formula	symmetry	system	method	remark	result	lab value
CoCuSi2 (cobalt copper silicide)	Pmn21	-	revTPSS	-	density of states within about 0.2 eV of the Fermi level 0.385 states/eV per atom	-
YCl3	-	sheet, +0.75% biaxial strain in its plane	HSE06@PBE	-	electron affinity 2.6 eV	-
InP (indium phosphide)	-	under biaxial strain of +2% in the (001) plane, other dimensions fixed	rev-vdW-DF2	without LO-TO splitting	highest zone-center phonon frequency 274 cm⁻¹	InP (F-43m): highest zone-centre phonon = 304 cm⁻¹ (at room temperature, by Raman scattering, on a single crystal)
SbNbSe4	Cmmm	-	SevenNet-0 (machine-learned potential)	-	bulk modulus 56 GPa	-